Compound, Symmetry, System, Method, Remark, Result, expt.
LuMgCrS4, No. 74, -, r2SCAN+rVV10, with most of the surface rearranged, elongation of the equilibrium crystal shape 1.09; degree of flatness of the equilibrium particle shape 1.027; percentage area of the main crystallographic form in the equilibrium habit 59 %; average surface energy of the equilibrium crystal shape 0.78 J/m^2; E_f of a 5 nm nanoparticle -1.515 eV atom⁻¹; sphericity of the equilibrium crystal shape 0.86, -
Sn4GeTe4Se, No. 160, -, r2SCAN, -, formation energy -0.23 eV atom⁻¹, -
Cd2ZnTe2Se, Imm2, -, r2SCAN+rVV10, -, calculated energy gap 1.00 eV, -
Ga2AlN3, No. 36, -, HSE06, -, calculated energy gap 4.00 eV, "Ga2AlN3 (alloy, P63mc): band gap 4.09 eV (film, photoluminescence peak)"
Zr2Ru3Si4, No. 15, -, r2SCAN, -, mean E_vac for a set of vacancies 1.25 eV, -
TiV2O4, No. 227, "neutral Ti vacancy (Vac_Ti), Ti-rich conditions", r2SCAN+U, -, E_form 4.67 eV, -
Ag2HgSiTe3Se, No. 8, -, HSE06, -, calculated Eg^dir 0.93 eV; calculated fundamental gap including spin–orbit effects 0.80 eV, -
Sr2Rh3As3, No. 71, -, r2SCAN, -, magnetization M 0.00 μ_B/atom, -